Simulation summary

Q: What does the Hubbard-I limit (on PBEsol, with multiplets scaled to measurement) give for TbS2 [#129]?
A: The f-ion valence in the Hubbard-I approximation is 3 and the energy cost of promoting an electron from the occupied bands into the f states within Hubbard-I is 4.5 eV.